Computed values

Task: estimate the r²SCAN result for orthorhombic Sr2Rh2Al (Immm).
Answer: ⟨q_Bader⟩(Sr) 1.26 e, ⟨q_Bader⟩(Rh) -1.92 e and ⟨q_Bader⟩(Al) 1.33 e

Task: estimate the r²SCAN result for tetragonal ScSn (I4_1/amd).
Answer: ε2^inter(0.5 eV) 26, ε2^inter(0.75 eV) 28, ε2^inter(1 eV) 22, ε2^inter(1.25 eV) 22, ε2^inter(1.5 eV) 24 and ε2^inter(2 eV) 26

Task: estimate the r²SCAN result for orthorhombic ordered SrGa1.5Al0.5 (Fmmm).
Answer: average Bader volume per Sr atom 21.2 Å^3, average Bader volume per Ga atom 31.5 Å^3 and average Bader volume per Al atom 20.7 Å^3

Q: What does r²SCAN give for orthorhombic Li2CdSiO4 (Pmn2_1)?
A: The CBM effective mass is 0.44 m0.

Q: What does r²SCAN give for tetragonal Ba3PtO5 (P4/mbm)?
A: The volume per atom is 18 Å³ per atom.

Task: estimate the r²SCAN result for monoclinic K2HAsO4·6H2O (Cc).
Answer: K 3p electron count per atom (filled states) 6.0, centre of gravity of the occupied K 3p states with respect to the top of the valence band -10.52 eV, H 1s electron count per atom (filled states) 0.4, centre of gravity of the occupied H 1s states with respect to the top of the valence band -6.07 eV, As 4s electron count per atom (filled states) 0.5 and centre of gravity of the occupied As 4s states with respect to the top of the valence band -7.91 eV

Task: estimate the r2SCAN+rVV10 result for antifluorite K2Te.
Answer: minimum potassium–tellurium bond distance d_min 3.52 Å

Q: What does r2SCAN+rVV10 give for chalcopyrite LiInSe2?
A: The Pugh's ratio B/G is 2.45, the P-wave velocity VP is 3.52 km s⁻¹, the S-wave velocity VS is 1.81 km s⁻¹, the average sound velocity is 2.02 km s⁻¹, the Debye temperature is 204 K and the minimum lattice contribution to the thermal conductivity is 0.45 W m⁻¹ K⁻¹.
Measurements on LiInSe2 (Pna21) find a Debye temperature of 265 K (calorimetric, adiabatic microcalorimetry from 2 K).